formula & symmetry & case & lab value & functional & remark & result \\
\hline
FeSb3 skutterudite & - & -0.8% uniaxial strain parallel to [111] & - & MACE-MPA-0 (machine-learned potential) & - & cell volume per atom 23.7 Å3/atom \\
TaNbO5 & P21/m & +1.6% biaxial strain in the (001) plane & - & DFT-PBE & - & directional harmonic mean hole mass ⟨1/mh*⟩⁻¹ 2.367 mₑ; E(ε) − E(0) 4.976 meV atom⁻¹; half-trace of the in-plane stress tensor (compression negative) 3.611 GPa \\
H2MnO2 & - & atomically thin sheet & - & PBE+D2 & - & largest on-site spin moment 4.162 μ_B \\
tetragonal Cd4CCl4 & I4/mmm & - & - & PET-OMAD-S (machine-learned potential) & - & Voigt–Reuss–Hill shear modulus 14.21 GPa; Young's modulus E in the Hill approximation 39.97 GPa; elastic modulus C11 85.76 GPa; elastic modulus C12 83.25 GPa; elastic modulus C13 54.29 GPa; elastic modulus C33 88.26 GPa \\
rhombohedral Sr2LaRuO6 & R-3 & - & - & LAK & - & directional harmonic mean hole mass ⟨1/mh*⟩⁻¹ 3.993 mₑ; largest on-site spin moment 2.122 μ_B \\
orthorhombic CdCoO2 & Pmmm & - & - & SCAN & doubtful: it includes the strain energy of another functional's geometry & formation enthalpy -1.06 eV per atom \\
cubic Os2FeSn & Fm-3m & - & - & DFT (LDA) & - & D(E) averaged from about 0.2 eV below to about 0.2 eV above EF 1.137 states/eV per atom; average band velocity magnitude at EF 2.688 10⁵ m/s; electron spin polarization in an energy window around EF 8.39 %; largest on-site spin moment 2.692 μ_B \\
Hf2Zr2NbN5 & I4/mmm & - & - & DFT-PBE & - & D(E) averaged from about 0.2 eV below to about 0.2 eV above EF 0.312 states/eV per atom \\
monoclinic CdAlGaS4 & P2 & - & - & HSE06@PBE & doubtful: the step to a band edge, which was taken from another method's bands, may not hold here & computed electronic band gap 3.41 eV \\
rhombohedral GaBP2 & R3m & under biaxial strain of +1% in the (0001) plane & - & DFT-PBE & - & cell volume per atom 16.4 Å3/atom \\
cubic perovskite KZnF3 & - & - & bulk modulus = 80 GPa (adiabatic) & WC & - & bulk modulus B0 79 GPa \\
GaAl2B3N6 & P3m1 & - & - & r2SCAN+rVV10 & - & cell volume per atom 8.2 Å3/atom \\